When BeP2 (space group C2/c) is calculated with r²SCAN+rVV10, the modulus of elasticity in shear is 78 GPa and the Young's modulus E is 184 GPa.
When BeLiAs (space group P4/nmm) is calculated with r²SCANh, the E<sub>form</sub> is -0.60 eV/atom.
When Th2S3-type Ti<sub>2</sub>O<sub>3</sub> is calculated with r2SCAN, the E<sub>form</sub> is -3.18 eV/atom. In experiments on Ti2O3 (R-3c), the formation enthalpy is -1521.6 kJ/mol (298 K).
When the (110) surface of U2RuC2 (space group I4/mmm) is calculated with r2SCAN, the electron work function is 2.76 eV.
We ran r2SCAN on Mn2Pd4AlSn (space group R-3m) and found that its width of the photon-energy range with indefinite permittivity is 0.00 eV, its C* value in CIELAB colour space is 13, its color coordinate L* is 73, its redness (a*) is 8, its CIELAB b* is 11 and its smallest principal value of ħω_p is 5.51 eV.
We ran r²SCAN's bands fitted to HSE06's (with spin-orbit coupling) on ordered In<sub>0.75</sub>Al<sub>0.25</sub>Sb (space group I-42m) and found that its electronic band gap used (HSE06 hybrid functional, spin-orbit effects included) is 0.64 eV.
We ran r²SCAN+rVV10 on LiSbS (space group P4/nmm) and found that its average volume per atom is 22.7 Å³ per atom.
We ran HSE06 on ordered Mg<sub>0.5</sub>Cd<sub>0.5</sub>Se (space group Pna2<sub>1</sub>) and found that its E<sub>form</sub> is -1.09 eV/atom.
We ran r²SCAN+rVV10 on MnMg<sub>3</sub>Te<sub>4</sub> (space group P-4m2) and found that its magnetic moment per atom is 0.00 μ_B/atom.
When Th<sub>2</sub>BiN<sub>2</sub> (space group I4/mmm) is calculated with r2SCAN, the theoretical density is 9.92 g/cm^3, the decomposition energy ΔE<sub>d</sub> (compound minus competing phases) is -168 meV atom⁻¹, the E<sub>coh</sub> is 6.46 eV/atom and the DOS at the Fermi level is 0.16 per eV per atom. Measurements on it find a density of 10.3 g/cm³ (U2N2Sb type, body-centered tetragonal, X-ray density).
When ilmenite-type LiAsO<sub>3</sub> (space group R-3) is calculated with HSE06, the calculated minimum vertical gap between the valence and conduction bands is 6.23 eV, the calculated band gap with SOC is 6.01 eV, the theoretical density is 4.53 g/cm^3 and the decomposition energy ΔE<sub>d</sub> (compound minus competing phases) is -23 meV atom⁻¹. Experiment gives LiAsO3 (C2/c) a density of 3.66 g/cm³ (single crystal, pycnometry).
We ran HSE06 on UY<sub>6</sub>O<sub>12</sub> (space group R-3) and found that its magnetic moment per atom is 0.00 μ_B/atom.
When the Co<sub>4</sub>GdB<sub>4</sub>(1 0 3) surface (space group P4<sub>2</sub>/nmc) is calculated with r2SCAN, the surface energy is 2.24 J m-2.
When the Zr<sub>2</sub>YN<sub>2</sub>(1 0 3) surface (space group Immm) is calculated with r2SCAN, the electron work function is 2.96 eV.
We ran a photodiode's simulation (drift-diffusion, with HSE06's gap and AMSET on r²SCAN's bands) on Na2ZnGeO4 (space group Pc) and found that its photodiode cut-off frequency is 4.97 GHz, its bandwidth × quantum efficiency is 4.97 GHz, its saturation current density J<sub>sat</sub> is 243.9 A/cm² and its quantum efficiency η at λ = 193 nm is 100 %.
We ran r2SCAN on wakefieldite (VYO<sub>4</sub>) and found that its average volume per atom is 13.3 Å³ per atom. Measurements on it find a volume of 13.28 Å³/atom (diffraction).
When Ti<sub>4</sub>YCa<sub>3</sub>O<sub>12</sub> (space group Pm) is calculated with r²SCAN+rVV10, the plasma frequency for light polarized along a is 1.93 eV, the Drude plasma frequency for E ∥ b is 2.08 eV, the plasma frequency along the c axis is 2.10 eV and the highest Drude plasma frequency along any direction is 2.10 eV.
When the Lu<sub>3</sub>BO<sub>6</sub>(0 2 1) surface (space group Cmc2<sub>1</sub>) is calculated with r2SCAN, the surface energy is 1.08 J m-2.
We ran r²SCAN+U on TaWO5 (space group P-1) and found that its highest magnetic moment on any atom is 0.40 μB, its J<sub>s</sub> is 0.00 T and its energy advantage of parallel spin alignment over the best alternative arrangement is -26 meV per magnetic atom.
When wolframite-type TaScO<sub>4</sub> is calculated with HSE06, the static relative permittivity is 21.1.
When Sb<sub>2</sub>AsS<sub>2</sub> (space group C2/m) is calculated with HSE06+D3, the calculated E<sub>g</sub> is 0.37 eV.
We ran r²SCAN+rVV10 on InScTe<sub>3</sub> (space group R3m) and found that its mean linear thermal expansion coefficient at 300 K within the full quasi-harmonic approximation (r2SCAN) is 11.2 ppm/°C, its absolute ratio of negative- to positive-Grüneisen mode contributions to thermal expansion at 300 K, calculated with r²SCAN is 1 %, its r²SCAN coefficient of thermal expansion along the direction of lowest expansion at 300 K is 9.5 ppm/°C, its r2SCAN linear thermal expansion coefficient (LTEC) along the direction of maximum expansion at 300 K is 12.2 ppm/°C and its lowest axial thermal expansivity at 300 K from DFT using r2SCAN with dispersion is 9.5 ppm/°C.
We ran r2SCAN on the ordered Sr<sub>0.5</sub>Ca<sub>0.5</sub>P(10-10) surface (space group P-62m) and found that its surface energy is 1.01 J m-2.
When the (0001) surface of Y2AsBr2 (space group P-3m1) is calculated with r2SCAN, the electron work function is 3.81 eV.